First-principles data

HSE06@PBE predicts that cotunnite-type tin(II) chloride [Pnma] has a calculated Eg of 3.92 eV. When it is measured, the band gap is 3.9 eV (300 K, diffuse reflectance).

HSE06@PBE predicts that cubic sodium tetraselenophosphate has a calculated Eg of 2.08 eV.

rVV10 gives AlRu₃HfN₃ [P6̄m2] a calculated Eg of 0.00 eV.

HSE06@PBE gives HfAl₂BaO₆ [P4/mmm] a calculated Eg of 3.86 eV.

DFT (LDA) gives Sc₂Ge₂O₅ [P3̄m1] a calculated Eg of 0.97 eV.

DFT (PBEsol) gives Pt₂Mn₃Mo₃ [P6̄m2] (+1.6% [11̄00] uniaxial strain) a calculated Eg of 0.00 eV.

HSE06@PBE predicts that ordered MgS₀.₂₅Se₀.₇₅ [Cm] (Cm-type order, 42% pairs of dissimilar atoms) has a calculated Eg of 3.70 eV.

GW (G0W0 from PBE) gives cubic perovskite lead metastannate [Pm3̄m] a calculated Eg of 2.19 eV. Measurements on PbSnO3 (Fd-3m) find a band gap of 2.8 eV (powder, UV-vis diffuse reflectance).